DFT results

Formula & Symmetry & Case & Theory & Remark & Result & experiment \\
\hline
rhombohedral IGZO (InGaZnO4) & R3m, #160 & tin-on-gallium substitution, 1 in 4 & r2SCAN & - & theoretical largest eigenvalue gap in the neighborhood of the Fermi level 1.329 eV; theoretical HOMO-LUMO energy gap ΔE_HL 0.000 eV & undoped InGaZnO4 (phase not stated): band gap = 3.4 eV \\
monoclinic BiMnS2Cl & C2/m, #12 & - & PBEsol & - & maximum local spin moment 4.253 Bohr magnetons & - \\
In2Ga2SbAsBi2 & R3m & - & optB88-vdW & doubtful: it includes the strain energy of another functional's geometry & ΔH_mix relative to InGaSbBi (R3m) and InGaAsBi (R3m) 5.245 meV per atom & - \\
trigonal Nb2SSe3 & P3m1, #156 & neutral niobium vacancy (next to 6 Se), 24-atom cell, from the pure elements & r2SCAN+rVV10 & doubtful: it includes the strain energy of another functional's geometry & defect formation energy 4.49 eV & - \\
zinc-blende SnGe & - & aluminum-on-tin substitution, 25% Al & SCAN & - & density of states within about 0.4 eV of the Fermi energy 0.286 states/eV per atom & - \\
orthorhombic AlB2N3 (100) surface & Imm2, #44 & 4.1 Å film & LDA & - & IP 5.79 eV & - \\
trigonal SiSn & P3m1, #156 & - & HSE06@PBE & - & theoretical band gap 0.95 eV & - \\
trigonal Al2NP (11-20) surface & P3m1, #156 & 7.0 Å film & PBE+D3 & - & IP 5.33 eV & - \\
trigonal Ga4CaBaP4 & P-3m1, #164 & - & PBE & - & bulk elastic modulus 59 GPa & - \\
tetragonal strontium hydride bromide (SrHBr) & P4/nmm, #129 & sulfur-on-bromine substitution, 1 in 16 & r2SCAN+rVV10 & - & theoretical largest eigenvalue gap in the neighborhood of the Fermi level 3.201 eV; theoretical HOMO-LUMO energy gap ΔE_HL 0.865 eV & - \\
monoclinic Cd8Se3Te5 & Pm, #6 & indium-on-cadmium substitution (site 6 of 8), 6.25% In & r2SCAN & - & lattice parameter along the a axis 7.886 Å; lattice parameter b 4.555 Å; c 14.99 Å; average distance from the impurity site to the 4 nearest atoms 2.809 Å; volume change per atom 0.987 % & - \\
C54-titanium disilicide (010) surface & - & 12.3 Å film & PBEsol & - & surface energy 2.20 J m⁻² & - \\
monoclinic Na4SiGeO6 & Cm, #8 & neutral sodium vacancy (site 2 of 4), 24-atom cell & vdW-DF-cx & - & net spin magnetization integrated over the cell 1 Bohr magnetons; maximum local spin moment 0.269 Bohr magnetons & - \\
trigonal In3Ni2 & P-3m1, #164 & - & LDA & - & formation energy -0.17 eV atom⁻¹ & formation enthalpy = -104 kJ/mol (at 298 K) \\
rhombohedral bismuth telluride (Bi2Te3) & R-3m, #166 & 2D form, 1 layer & LDA & - & IP 5.59 eV & Bi2Te3 (R-3m): ionisation energy = 5.3 eV (photoemission threshold) \\
wurtzite aluminum arsenide (10-10) surface & P6_3mc, #186 & 13.9 Å film & PBEsol & - & conduction band minimum below the vacuum level 3.96 eV & AlAs (F-43m): electron affinity = 3.5 eV (300 K) \\
trigonal MgBeO2 (11-20) surface & P3m1, #156 & 9.1 Å film & PBE & - & IP 5.36 eV & - \\
ZrSe3 & P21/m & sheet, 1 layer & LDA+SOC & - & conduction band minimum below the vacuum level 5.02 eV & - \\
hexagonal Na6SiTe (11-20) surface & P-6m2, #187 & 5.3 Å film & PBE & - & avg. NN distance r_NN 2.994 Å; slab thickness between the outermost nuclei 3.519 Å; shortest nearest-neighbor distance 2.919 Å & - \\
hexagonal RhLi & P-6m2, #187 & neutral native lithium interstitial, 36-atom cell & PBEsol & - & density of states within about 0.4 eV of the Fermi energy 0.634 states/eV per atom & - \\
orthorhombic TaHfN2 & Amm2, #38 & neutral hafnium vacancy (site 1 of 2), 36-atom cell & PBEsol & - & avg. 1NN radial relaxation around the defect (+ outward, − inward) 0.066 Å; largest displacement of a host atom 0.083 Å & - \\
orthorhombic NiPdGeSi (100) surface & Pmn2_1, #31 & 8.4 Å film & r2SCAN & - & density of states within about 0.2 eV of the Fermi energy 0.414 states/eV per atom & - \\
germanium selenide (GeSe) & - & antimony-on-selenium substitution in a sheet, 1 in 18 & PBE & doubtful & net spin magnetization integrated over the cell 0.409 Bohr magnetons; maximum local spin moment 0.024 Bohr magnetons & - \\
ZrB12 & Fm-3m & - & MACE-MPA-0 (machine-learned potential) & - & cell volume per atom 7.8 Å3/atom & volume = 7.82 Å³/atom (293 K, diffraction) \\